Task: estimate the a Pourbaix diagram (r²SCAN+U, with tabulated energies of ions and oxides) result for BiCoO3 (space group Pnma).
Answer: maximum fraction of atoms other than O and H dissolved or released as gas at pH 14 between 0.6 and 1.5 V 100 %, V(O-containing solid products)/V(parent) at maximum ΔG_pbx over 0.6 to 1.5 V, pH 14 1.2 and worst-case Pourbaix instability (pH = 14, E = 0.6 to 1.5 V) 0.14 eV atom⁻¹

Q: What does a Pourbaix diagram (r²SCAN+U, with tabulated energies of ions and oxides) give for ilmenite-type NiMnO3 (space group R-3)?
A: The maximum fraction of atoms other than O and H dissolved or released as gas at pH 14 between 0.6 and 1.5 V is 50 %, the V(O-containing solid products)/V(parent) at maximum ΔG_pbx over 0.6 to 1.5 V, pH 14 is 0.7 and the worst-case Pourbaix instability (pH = 14, E = 0.6 to 1.5 V) is 0.14 eV atom⁻¹.

Task: estimate the a Pourbaix diagram (r²SCAN+U, with tabulated energies of ions and oxides) result for trigonal Mn₂ThO₆ (manganese thorium oxide) (space group P3̄1m).
Answer: maximum fraction of atoms other than O and H dissolved or released as gas at pH 14 between 0.6 and 1.5 V 67 %, V(O-containing solid products)/V(parent) at maximum ΔG_pbx over 0.6 to 1.5 V, pH 14 0.4 and worst-case Pourbaix instability (pH = 14, E = 0.6 to 1.5 V) 0.11 eV atom⁻¹

Task: estimate the a Pourbaix diagram (r²SCAN+U, with tabulated energies of ions and oxides) result for Cd2Mn3O8 (space group C2/m).
Answer: maximum fraction of atoms other than O and H dissolved or released as gas at pH 14 between 0.6 and 1.5 V 100 %, V(O-containing solid products)/V(parent) at maximum ΔG_pbx over 0.6 to 1.5 V, pH 14 0.0 and worst-case Pourbaix instability (pH = 14, E = 0.6 to 1.5 V) 0.08 eV atom⁻¹